Computed values

formula, functional, atomic volume [A^3/atom], lab value
marcasite-type OsSb₂, HSE06+D3, 20.4, "volume = 21.24 Å³/atom (298 K, diffraction)"